cubic PZO [#221] by GGA-PBEsol -> calculated smallest valence-to-conduction band gap at the same k-point 2.355 eV
magnesium silicon nitride [#156], at p = 12 GPa by GW (G0W0 from PBE) -> calculated smallest valence-to-conduction band gap at the same k-point 3.633 eV; vs measured: MgSiN2 (Pna21): smallest direct gap 6.35 eV (film, optical transmittance)
ordered Hf0.5Zr0.5Se2 [#7], keeping the HfVSe4 lattice by DFT-LDA -> calculated smallest valence-to-conduction band gap at the same k-point 0.521 eV
ordered Mg0.5Zn0.5O [#115], (001) plane strained biaxially by +0.75% by HSE06@PBE -> calculated smallest valence-to-conduction band gap at the same k-point 3.594 eV; vs measured: Mg0.5Zn0.5O (alloy, P63mc): band gap 4.5 eV (film)
HgZnS2 [P63mc] by GW (G0W0 from PBE) -> calculated smallest valence-to-conduction band gap at the same k-point 1.003 eV
ordered Cd0.5Zn0.5Se0.5Te0.5 [#25] by HSE06@PBE -> calculated smallest valence-to-conduction band gap at the same k-point 1.512 eV
GaAl4N5 [Imm2] by GGA-PBEsol -> calculated smallest valence-to-conduction band gap at the same k-point 3.087 eV
MoCr2Si6 [#21], (010) plane strained biaxially by +0.5% by GGA-PBE -> calculated smallest valence-to-conduction band gap at the same k-point 0.466 eV